We ran HSE06 on tetragonal lead titanium oxide (applied [100]–[001] shear of +3.6%) and found that its computed smallest direct gap is 3.888 eV.
When MgHg4STe4 (Imm2) is calculated with HSE06, the computed smallest direct gap is 0.300 eV.
When KTlS<sub>3</sub> (Cmc2<sub>1</sub>) is calculated with PBE0-1/3, the computed smallest direct gap is 2.744 eV.
We ran mBEEF on Sr<sub>2</sub>IrH<sub>5</sub> (I4mm) (under uniaxial strain of +3.6% in the [001] direction) and found that its computed smallest direct gap is 0.978 eV.
When GaAl<sub>2</sub>N<sub>3</sub> (Immm) (under biaxial strain of -0.75% in the (010) plane) is calculated with HSEsol, the computed smallest direct gap is 4.379 eV. Measurements on GaAl2N3 (alloy, P63mc) find a band gap of 4.87 eV (film, optical transmittance and reflectance).
When Sb<sub>2</sub>O<sub>2</sub>S (C2/c) is calculated with HSE06, the computed smallest direct gap is 1.770 eV.
When ZnO (zinc(II) oxide) (I4cm) (under biaxial strain of -1.5% in the (110) plane) is calculated with PBEsol, the computed smallest direct gap is 0.987 eV. Measurements on unstrained ZnO (wurtzite, P63mc) find a band gap of 3.37 eV.
When Y<sub>2</sub>S<sub>3</sub> (yttrium sesquisulfide) (C2/m) (same cell size and shape as Sc<sub>2</sub>S<sub>3</sub>) is calculated with LDA, the computed smallest direct gap is 1.279 eV. Experimentally, unstrained Y2S3 (monoclinic, P21/m) has a band gap of 2.58 eV.
We ran GW (G0W0 from r2SCAN) on Ba<sub>2</sub>BiNbO<sub>6</sub> (C2/m) (under uniaxial strain of -0.8% in the [001] direction) and found that its computed smallest direct gap is 3.048 eV. As measured, Ba2BiNbO6 (double perovskite, R-3) has a smallest direct gap of 3.24 eV (film, UV-vis transmission and reflection).
We ran HSE06 on rock salt cadmium(II) sulfide (uniaxial [110] strain of +1%, laterally clamped) and found that its computed smallest direct gap is 2.623 eV. Experimentally, unstrained CdS (wurtzite, P63mc) has a band gap of 2.42 eV (at Γ).
We ran TASK on GeSi<sub>2</sub> (I4<sub>1</sub>/amd) (under uniaxial strain of +1% in the [100] direction) and found that its computed smallest direct gap is 0.796 eV.
We ran ωB97X on wurtzite SiGe (P63mc) and found that its computed smallest direct gap is 5.431 eV.
When K2ThBr6 (P-31m, trigonal) (uniaxial strain ∥ [11-20]: -2%) is calculated with HSE06+D3(BJ), the computed smallest direct gap is 5.623 eV, the elastic strain energy is 0.532 meV per atom and the uniaxial stress σ (positive in tension) is -0.220 GPa.
We ran HSE06 on Sc<sub>3</sub>BiSeTe<sub>5</sub> (Cm) (under biaxial strain of -1% in the (100) plane) and found that its computed smallest direct gap is 1.370 eV.
We ran LDA on ordered BaMg<sub>0.5</sub>Cd<sub>0.5</sub>ZnSe<sub>3</sub> (C2/m) (under biaxial strain of +0.8% in the (010) plane) and found that its computed smallest direct gap is 1.808 eV.
When InAl<sub>2</sub>P<sub>2</sub>As (P3m1) (under biaxial strain of +1.5% in the (10-10) plane) is calculated with HSE06, the computed smallest direct gap is 1.646 eV.
We ran HSE06 on Ba<sub>2</sub>CaB<sub>2</sub>O<sub>6</sub> (R-3m) and found that its computed smallest direct gap is 6.004 eV.
We ran CAM-B3LYP+SOC on ordered Mg<sub>0.25</sub>Hg<sub>0.75</sub>S<sub>0.5</sub>Se<sub>0.5</sub> (R3m) (same cell size and shape as MgCd<sub>3</sub>S<sub>2</sub>Se<sub>2</sub>) and found that its computed smallest direct gap is 2.667 eV.
We ran HSE06 on ordered Sn<sub>0.3</sub>Ge<sub>0.1</sub>Si<sub>0.6</sub> (R3m) and found that its computed smallest direct gap is 0.373 eV.
When HfPb<sub>2</sub>SiO<sub>8</sub> (I-4m2) (same cell size and shape as HfSn<sub>2</sub>SiO<sub>8</sub>) is calculated with HSE06, the computed smallest direct gap is 3.341 eV.
We ran r²SCAN on Al<sub>2</sub>BAs<sub>3</sub> (I-4m2) (under biaxial strain of +1.5% in the (001) plane) and found that its computed smallest direct gap is 1.081 eV.
When TiSe2I2 (C2/m) (on the lattice of ZrSe2I2) is calculated with rVV10, the computed smallest direct gap is 0.661 eV.
We ran B1WC on MgZnO2 (Pmmn) (+1.5% biaxial strain in the (100) plane) and found that its computed smallest direct gap is 4.239 eV. When MgZnO2 (alloy, P63mc) is measured, the band gap is 4.5 eV (film).
When RbScHgBr<sub>6</sub> (P312) is calculated with HSE06, the computed smallest direct gap is 3.229 eV.